Simulation summary

MACE-MPA-0 (machine-learned potential) run on HfZrSiO6 (space group P3m1) finished: volume = 10.1 Å³/atom
PET-OMAD-S (machine-learned potential) run on orthorhombic BGa₂In₃N₆ (space group Amm2) (remark: without LO-TO splitting) finished: highest zone-center phonon = 779 cm-1
r2SCAN meta-GGA run on tetragonal niobium mononitride (NbN) (space group I4₁md) finished: computed band gap = 0.51 eV [lab value: NbN (phase not stated): band gap 0 eV (a metal, no gap)]
DFT (PBEsol) run on rhombohedral ClKPTi (space group R3m), -3% uniaxial strain along [0001] finished: computed band gap = 0.00 eV
PBE+D3(BJ) run on α-lithium metaaluminate, +2% biaxial strain in the (0001) plane, other dimensions held finished: computed smallest direct gap = 6.014 eV
DFT (PBE) run on hexagonal BaBiLi (space group P-62m), -1% uniaxial strain along [0001] finished: lowest optical phonon at the zone centre (negative if imaginary) = 44.47 cm⁻¹
PBE0 run on Sc3InN4 (space group P4/mmm) finished: computed band gap = 2.04 eV
PET-OMat-S (machine-learned potential) run on orthorhombic GeMoSi₇W₃ (space group Imm2), +2.4% biaxial strain in the (001) plane finished: energy relative to the unstrained cell = 20.74 meV/atom, mean in-plane stress, positive in tension = 9.740 GPa
DFT (PBEsol) run on cubic AlInO₃ (space group Pm-3m), on the lattice of LaAlO3 finished: density of states within about 0.2 eV of the Fermi level = 0.309 states/eV per atom
DFT (PBEsol) run on monoclinic Ge₂NiPt₃Si₂ (space group Pm) finished: lattice constant a = 5.559 Å, lattice constant b = 3.570 Å, lattice constant c = 5.964 Å, density = 11.86 g/cm³, mean distance to the nearest neighbour = 2.391 Å, β of the conventional cell = 90.06 °
PBE+U run on orthorhombic GeO₆Zr₂ (space group C222) finished: electron effective mass = 0.74 m_e
r2SCAN meta-GGA run on α-C₂SiTi₃ finished: elastic constant C33 = 371.1 GPa, elastic constant C44 = 162.5 GPa, Poisson's ratio (Hill average) = 0.190, longitudinal speed of sound in a polycrystal = 9.331 km/s, transverse speed of sound in a polycrystal = 5.770 km/s, elastic Debye temperature = 827.4 K [lab value: Poisson's ratio 0.2 (polycrystal), longitudinal speed of sound 9100 m/s (312 MAX phase), transverse speed of sound 5.67 km/s (polycrystal, resonant ultrasound spectroscopy), Debye temperature 813 K (312 MAX phase, from elastic constants)]